Calculated properties

With MACE-MPA-0 (machine-learned potential), we obtain for bismuth vanadate (space group P2/m) (remark: doubtful: it relaxed to a cell whose proportions differ from the given one's by over 8%) an atomic volume of 12.9 Å^3/atom. In experiments on BiVO4 (Pbcn), the volume is 13.44 Å³/atom (diffraction).
Calculations on SrCu2O2 (space group I41/amd) with PET-OMat-S (machine-learned potential) yield an atomic volume of 15.0 Å^3/atom.
Calculations on lanthanum(III) selenide (space group R-3m) with PBE+D3(BJ) yield an atomic volume of 31.9 Å^3/atom.
Calculations on copper manganese antimonide (space group F-43m) with r2SCAN (remark: not the ground state) yield a calculated energy gap of 0.00 eV. Experiment gives it a band gap of 0 eV (a metal, no gap).
With LDA, we obtain for ordered Sn0.25Si0.75 (space group P3m1) (-0.8% [11-20] uniaxial strain) a lowest zone-centre optic mode frequency (negative when imaginary) of 65.11 cm^-1.
With PBEsol, we obtain for GaCuSiO4 (space group C2/m) (remark: doubtful: the gap is so narrow that the bands may be inverted) an effective mass of electrons of 3.19 m0.
Calculations on SnCu2Co (space group P4mm) with r2SCAN (remark: doubtful: it includes the strain energy of another functional's geometry) yield a formation energy per atom of 0.23 eV per atom.
With r2SCAN, we obtain for zinc-blende AlAs (space group F-43m) (-1% biaxial strain in the (001) plane) a mass density of 3.741 g cm⁻³, a mean nearest-neighbour distance of 2.449 Å, a shortest bond length from Al to its first coordination sphere of 2.449 Å, a first-shell Al bond distance (max.) of 2.449 Å and a lattice strain Δd/d0 of the (001) planes of 0.941 %. When unstrained AlAs (zincblende, F-43m) is measured, the density is 3.76 g/cm³ (calculated from lattice parameter).
With LDA, we obtain for PbTl2Se3 (space group P-1) (lattice fixed to that of Tl2SnSe3) a N(E) within ~0.4 eV of EF of 0.367 states/eV per atom.
With PBEsol, we obtain for iron disulfide (space group Pnnm) (lattice fixed to that of FeSe2) a mean nearest-neighbour distance of 2.339 Å and a mean distance between the sulfur site and the 4 closest atoms of 2.385 Å.
With PBEsol, we obtain for TaTiVC3 (space group I4mm) (biaxial ε∥ = +0.8%, (001) plane) a lattice parameter along the a axis of 3.073 Å, a c lattice constant of 12.82 Å, a mass density of 8.662 g cm⁻³, a mean nearest-neighbour distance of 2.088 Å, a shortest bond length from Ti to its first coordination sphere of 2.066 Å and a first-shell Ti bond distance (max.) of 2.205 Å.
Calculations on magnesium plumbide (space group P-3m1) with LDA yield a calculated energy gap of 0.00 eV.